Computed values

Formula, Space group, Functional, Result, experimental value
LuNi2B2C, I4/mmm, r2SCAN, ρ 8.68 g/cm³; E_hull (compound itself excluded from the hull) -19 meV atom⁻¹; cohesion energy 6.16 eV/atom; electronic density of states at the Fermi level N(EF) 0.55 per eV per atom, -
Ca2Au4CdSn, Amm2, r2SCAN, ρ 10.19 g/cm³; cohesion energy 3.38 eV/atom; electronic density of states at the Fermi level N(EF) 0.427 per eV per atom, -
VCuZn2Ga2, P4/mmm, r2SCAN, shear modulus μ 64 GPa; Young's modulus E 165 GPa, -
La2FeIrO6, P21/c, r2SCAN, ρ 8.31 g/cm³; cohesion energy 6.19 eV/atom, -
NaGaH4, P3121, r2SCAN, cell volume per atom 12.9 A^3/atom, NaGaH4 (Cmcm): volume 13.32 Å³/atom (diffraction)
Be4TeSe3, I-42m, HSEsol, calculated VBM–CBM gap 2.94 eV, -
Cs5Cd2Tl10, C2/m, PBEsol, calculated VBM–CBM gap 0.00 eV, -
MgBe2As2, P-3m1, r2SCAN, shear modulus μ 53 GPa; Young's modulus E 130 GPa, -
SrZnGa, P63/mmc, r2SCAN, frequency of the lowest Γ-point optical mode 74 cm-1; highest Γ-point phonon frequency without LO–TO splitting 179 cm-1, -
Ba2Zn2Te3F2, I-4m2, r2SCAN, calculated VBM–CBM gap 1.91 eV, -
BaTcCl6, I-4, r2SCAN+rVV10, cell volume per atom 27.5 A^3/atom, -
rutile MnF2, -, HSE06, calculated minimum direct energy gap 4.87 eV, band gap 9.0 eV (rutile)
bixbyite Ni2O3, -, r2SCAN+U, highest magnetic moment on any atom 1.19 μB; magnetisation μ0M 0.49 T; magnitude of the spin polarization at the Fermi level 100 %; energy of the lowest non-ferromagnetic order relative to the ferromagnetic state 27.6 meV per magnetic atom, -
Li2Mg2Mn3As4, I-42m, HSE06, calculated VBM–CBM gap 1.75 eV, -
InRh2I7, Fdd2, HSE06, calculated minimum direct energy gap 1.05 eV, -
SrBeAs2, Imm2, HSE06, calculated minimum direct energy gap 0.63 eV, -
Rb3TlO3, C2/m, r2SCAN+rVV10, ρ 5.46 g/cm³; E_hull (compound itself excluded from the hull) 7 meV atom⁻¹; cohesion energy 3.16 eV/atom, -
Ba2MnFeO5, Aem2, r2SCAN, E_form -2.44 eV/atom, -
CsCoF4, Pmma, r2SCAN+U, calculated minimum direct energy gap 2.80 eV, -
stannite CuZn2GaSe4, -, DD-r2SCANH with spin-orbit coupling, "DD-r²SCANH direct–fundamental gap difference Eg,dir − Eg 0.00 eV", -
Cs2NaAcCl6, Fm-3m, G0W0@r2SCAN (with r2SCAN's spin-orbit coupling added), calculated minimum direct band gap (G0W0+SOC) 8.14 eV; calculated energy difference between the lowest direct and fundamental quasiparticle gaps (G₀W₀ including spin–orbit coupling) 0.00 eV, -
InAl5Se8, C2, HSEsol, calculated minimum direct energy gap 3.03 eV; ρ 4.15 g/cm³; E_hull (compound itself excluded from the hull) 46 meV atom⁻¹, -
Rb2Li14Pb3O14, Immm, DD-r2SCANH with spin-orbit coupling, calculated VBM–CBM gap 4.72 eV, -
Ga(OH)F2, P1, r2SCAN+rVV10, total magnetic moment per atom 0.00 μ_B/atom, -
NbNI, R-3m, r2SCAN+rVV10, cell volume per atom 19.6 A^3/atom, -
Tl2MnPt3S6, P-3m1, r2SCAN, highest magnetic moment on any atom 3.19 μB; magnetisation μ0M 0.00 T; energy of the lowest non-ferromagnetic order relative to the ferromagnetic state -4 meV per magnetic atom, -
Mn2Co2RhSb, P4mm, r2SCAN, highest magnetic moment on any atom 3.68 μB; magnetisation μ0M 1.44 T; magnitude of the spin polarization at the Fermi level 87 %; energy of the lowest non-ferromagnetic order relative to the ferromagnetic state 43 meV per magnetic atom, -
Cs2LiBiF6, Fm-3m, r2SCAN+rVV10, shear modulus μ 17 GPa; Young's modulus E 46 GPa, -
Li2IrAuZn2, P-3m1, r2SCAN, ρ 10.56 g/cm³; E_hull (compound itself excluded from the hull) 34 meV atom⁻¹; cohesion energy 3.16 eV/atom; electronic density of states at the Fermi level N(EF) 0.27 per eV per atom, -
KAgBi2Se4, R-3m, r2SCAN, ρ 6.62 g/cm³; E_hull (compound itself excluded from the hull) 6 meV atom⁻¹; cohesion energy 2.92 eV/atom, -
YAcO2Cl2, Pmc21, r2SCAN, total magnetic moment per atom 0.00 μ_B/atom, -
RbK2Cu3P2, R-3m, r2SCAN, cell volume per atom 23.7 A^3/atom, -